With HSE06, we obtain for Nd3AsTe3 (R3c) (remark: 4f levels left out) a calculated band-gap energy of 1.17 eV.

With GGA-PBEsol, we obtain for Co2TlAs2 (#139) a magnetic moment per atom of 0.00 μB/atom.

With HSE06, we obtain for KIr(SO4)2 (#12) a calculated band-gap energy of 3.77 eV.

Calculations on BP (#186) with HSE06 yield a calculated min. direct gap of 3.83 eV and a ρ of 3.00 g/cc. When BP (F-43m) is measured, the smallest direct gap is 4.25 eV (film, photo- and electroreflectance) and the density is 2.9 g/cm³.

With r²SCAN, we obtain for a (401)-oriented surface of Be15PtSe16 (#12) (remark: perhaps lowered by a distortion) a surface energy of 0.11 J/m².

Calculations on a (131)-oriented surface of ZrNiB2 (#63) (NSP calculation) with r²SCAN yield a surface energy of 2.53 J/m².

Calculations on MgBeSe2 (#122) with a search for surface states (r2SCAN+rVV10) (remark: may differ on a face or cut of like energy) yield a calculated energy range of the band gap covered by surface states of 0.00 eV, a calculated intrusion of filled surface bands into the bulk gap of 0.00 eV and a calculated intrusion of empty surface bands into the bulk gap of 0.00 eV.

With r²SCAN, we obtain for interstitial H in Ta2GaN (P63/mmc) a H–host binding energy for a single guest atom of -0.63 eV, a relaxation volume of one H interstitial of 2.4 Å^3 and a Δμ_tot of the cell upon incorporation of a single H atom of 0.00 Bohr magnetons.

With r²SCAN, we obtain for Lu2MgHfN4 (I4/mmm) a ρ of 10.26 g/cc, an energy above the lowest-energy combination of other phases of 35 meV per atom and a cohesive energy Ec of 6.33 eV atom⁻¹.

With r2SCAN+U+rVV10, we obtain for CaTi4O8 (P-1) a magnetic moment per atom of 0.00 μB/atom.

Calculations on Y3Si4 (#63) with r2SCAN+rVV10 yield an average volume per atom of 20.9 Å³/atom.

Calculations on a (001)-oriented surface of MgNi28In8Ga3N8 (#6) (NSP calculation) with r²SCAN yield a surface energy of 1.09 J/m².

With r²SCAN, we obtain for a (10-17)-oriented surface of BaLaSe2 (#166) a WF of 2.47 eV.

With rev-vdW-DF2, we obtain for YAgS4 (#125) an E_f of -0.90 eV atom⁻¹.

With r²SCAN, we obtain for a (11-3)-oriented surface of LaSmGaAlO6 (#7) a surface energy of 1.42 J/m².

Calculations on MgSi30As34 (C2/m) with r2SCAN+rVV10 yield a ρ of 3.86 g/cc, an energy above the lowest-energy combination of other phases of 39 meV per atom and a cohesive energy Ec of 3.94 eV atom⁻¹.

With r²SCAN, we obtain for the point defect O_i in Hf5Sn3 (#193) an O–host binding energy for a single guest atom of 5.12 eV, a relaxation volume of one O interstitial of -5.0 Å^3 and a Δμ_tot of the cell upon incorporation of a single O atom of 0.00 Bohr magnetons.

Calculations on Cu2CdO4 (#88) with r2SCAN+U+rVV10 yield a bulk elastic modulus of 155 GPa.

With r²SCAN, we obtain for a (112)-oriented surface of PdAu6Tl (#139) a surface energy of 0.85 J/m².

With an optimally tuned hybrid (PBE-based), we obtain for K3BiSe3 (#198) a short-range HFX fraction αSR (tuned) of 33.1 % and a position variance ⟨r²⟩ − ⟨r⟩² of the tuning Wannier function of 2.35 Å².

Calculations on a (010)-oriented surface of W3TeSe5 (#8) with r2SCAN+rVV10 yield a surface energy of 1.50 J/m².

With evGW0, we obtain for γ-Mg2SiO4 a calculated band-gap energy of 8.99 eV. Measurements on Mg2SiO4 (forsterite, Pnma) find an optical gap of 7.5 eV (single crystal, onset of absorption, possibly excitonic, band gap may be higher, optical transmission).

Calculations on CaBe2Al2N4 (#83) with r²SCAN yield a modulus of rigidity (G) of 118 GPa and an elastic modulus (E) of 290 GPa.

Calculations on a (01-18)-oriented surface of Zr2Be2C3 (#166) with r²SCAN yield a surface energy of 1.80 J/m².

Calculations on ordered Mg0.75Hg0.25Se (#31) with HSE06 yield a calculated band-gap energy of 2.57 eV.

With r2SCAN+rVV10, we obtain for LaIr (#63) a ρ of 11.64 g/cc, an energy above the lowest-energy combination of other phases of 47 meV per atom, a cohesive energy Ec of 6.61 eV atom⁻¹ and a DOS(EF) of 0.20 per eV per atom.

With r2SCAN+rVV10, we obtain for Cs2K2MgIn2As4 (Pbcm) a ρ of 4.13 g/cc, an energy above the lowest-energy combination of other phases of 6 meV per atom and a cohesive energy Ec of 2.74 eV atom⁻¹.

With r²SCAN, we obtain for Cs3ZrNbAs4 (#19) an E_f of -0.73 eV atom⁻¹.

With r²SCAN, we obtain for Sr2Hf3N5 (#166) a bulk elastic modulus of 184 GPa.

Calculations on ordered Mg0.75Cd0.25S (#31) with HSE06 yield a calculated min. direct gap of 3.85 eV, a calculated band gap including spin-orbit coupling of 3.84 eV, a ρ of 2.78 g/cc and an energy above the lowest-energy combination of other phases of 10 meV per atom.

With r2SCAN+rVV10, we obtain for GeAs2O7 (#34) a magnetic moment per atom of 0.00 μB/atom.

Calculations on a (01-12)-oriented surface of Sr4TiO6 (#167) with r²SCAN (remark: on (01−12), C next to Sr, H to O) yield an E_ads(dissociated CH4, adjacent fragments, r2SCAN) of -0.21 eV.